First-principles data

Experimentally, Mg3Sb2 (P-3m1) has a thermal conductivity of 2.08 W/(m K) (295 K). When Mg<sub>3</sub>Sb<sub>2</sub> [C2/m, #12] (temperature: 300) is calculated with DFT (r2SCAN), the c-axis phonon thermal conductivity κ<sub>ph</sub> at room temperature (Boltzmann transport equation, r²SCAN meta-GGA) is 0.68 W m⁻¹ K⁻¹.
Measurements on Mg2B2O5 (P21/c) find a volume of 9.51 Å³/atom (diffraction). When Mg2B2O5 [P21/c] is calculated with DFT (r2SCAN), the atomic volume is 9.5 Å³/atom.